| Compound | Symmetry | Case | measured | Theory | Volume [Å³/atom] |
|---|---|---|---|---|---|
| CsAlBrF2 | #44 | - | - | PET-MAD-S 1.6 (machine-learned potential) | 28.2 |
| SiSn | Imm2 | - | - | LDA | 25.7 |
| ordered Hg0.5Cd0.5S0.5Te0.5 | #160 | under 2 GPa pressure | - | PBE+D3(BJ) | 28.9 |
| half-Heusler YPdBi | - | uniaxial strain ε = +3% along [110] | - | PET-MAD-S 1.6 (machine-learned potential) | 25.2 |
| SrB6 | #221 | - | - | PBE | 10.6 |
| Ge | R-3 | at 8 GPa | Ge (Fd-3m) at ambient pressure: volume 22.63 Å³/atom (diffraction) | rSCAN | 19.0 |
| ReSSe | #164 | - | - | optB88-vdW | 19.5 |
| ordered Si2.5Ge0.5N4 | #6 | uniaxial strain ε = +3% along [100] | - | GFN1-xTB (tight binding) | 11.7 |